We ran DFT-HSE06 on Ra3(O2)F4 in C2/m and found that its theoretical band gap is 4.8 eV.
When Li5TlSe3 in Cm is calculated with HSEsol, the theoretical least direct gap is 1.98 eV, the density is 4.31 g/cm³ and the energy above competing phases is 82 meV/atom.
We ran DFT-r2SCAN on F2Sr in P4/nmm and found that its volume is 15 Å³/atom. Experimentally, F2Sr (Fm-3m) has a volume of 15.54 Å³/atom (diffraction).
We ran r2SCAN+rVV10 on CI2Y2 in R-3m and found that its volume is 27 Å³/atom.
We ran DFT-HSE06 on ordered CdTe0.75Se0.25 in I-42m and found that its theoretical least direct gap is 1.42 eV, its density is 5.60 g/cm³ and its energy above competing phases is 7 meV/atom.
When KCdAs in P4/nmm is calculated with a fit to the RPA's screening (on r2SCAN's bands), the inverse range of the screening is 1.16 Å⁻¹.
When LiSe2Y in P4/mmm is calculated with DFT-r2SCAN, the theoretical least direct gap is 0.61 eV.
When N4P2Zn in I-42d is calculated with DFT-r2SCAN, the volume is 10 Å³/atom.
When Cs2Se in P4/mmm is calculated with DFT-HSE06, the theoretical band gap is 1.4 eV.
We ran DFT-r2SCAN on HfIrPt2 in Cmcm and found that its volume is 16 Å³/atom.
When hexagonal F6GeK2 in P63mc is calculated with HSEsol, the volume is 14 Å³/atom. Measurements on F6GeK2 (P-3m1) find a volume of 14.13 Å³/atom (diffraction).
We ran r2SCAN+rVV10 on Br3Mo in P63/mcm and found that its theoretical least direct gap is 1.91 eV.
We ran r2SCAN+rVV10 on BeF4H8N2 in Pnma and found that its net magnetic moment is 0.0 μB/atom.
When Ag3CsSe2 in C2/m is calculated with DFT-PBE, the volume is 27 Å³/atom. In the lab, it shows a volume of 26.02 Å³/atom (diffraction).
We ran r2SCAN+U on Li10Ni27O40Sn3 in P1 and found that its volume is 9 Å³/atom.
When N3ThTi in Pbam is calculated with DFT-r2SCAN, the formation energy is -1.6 eV/atom.
We ran DFT-PBE on AlCrLi2S4 in P2/c and found that its net magnetic moment is 0.0 μB/atom.
We ran DFT-PBE on Tm3O3ICl2 in R-3 and found that its volume is 23 Å³/atom.
When CaH3Mn in Pm-3m is calculated with DFT-r2SCAN, the largest atomic moment is 2.77 μB, the magnetisation is 0.79 T, the size of the spin polarisation at Fermi level is 73 % and the lead of parallel spins over the best other order is 44 meV per magnetic atom.
When Cr2S3 in Pbcn is calculated with DFT-PBE, the formation energy is -0.7 eV/atom. As measured, Cr2S3 (phase not stated) has a formation enthalpy of -110 kcal/mol (298 K).
When O12ScY7 in R-3 is calculated with diffusion Monte Carlo on cohesion (with LDA's fixed nodes), the cohesive energy by diffusion Monte Carlo is 7.31 eV per atom.
When CaSnSe2 in R-3m is calculated with DFT-HSE06, the theoretical band gap is 1.4 eV.
We ran DFT-PBE on BaHgSn in P63/mmc and found that its volume is 35 Å³/atom. Experiment gives it a volume of 33.17 Å³/atom (diffraction).
When AuN2PtTi6 in Fm-3m is calculated with DFT-r2SCAN, the volume is 14 Å³/atom.